Calculated properties

Compound, Space group, Case, Functional, Volume [Å³ per atom], experimental value
cubic Sn4SeS3, Pm-3m, -, PET-MAD-S 1.6 (machine-learned potential), 25.4, -
KIF2, R-3m, -, PBEsol, 23.4, -
Ni4AgCuSn2, R-3m, +0.8% uniaxial strain along [1-100], PET-OMat-S (machine-learned potential), 14.0, -
beta-tridymite SiO2, -, -, rVV10, 17.3, volume 15.23 Å³/atom (diffraction)
cubic NbNiSi, F-43m, external pressure of 4.5 GPa, LDA, 14.1, -
tetragonal Mg2PdAg, P4/mmm, -, PET-OMat-S (machine-learned potential), 17.4, -
Zn4GeSi3N8, P-4, +1.6% biaxial strain in the (110) plane, PET-OMAD-S (machine-learned potential), 10.7, -
tetragonal Zr3GeO8, I-42m, -, MACE-MPA-0 (machine-learned potential), 11.4, volume 10.91 Å³/atom (diffraction)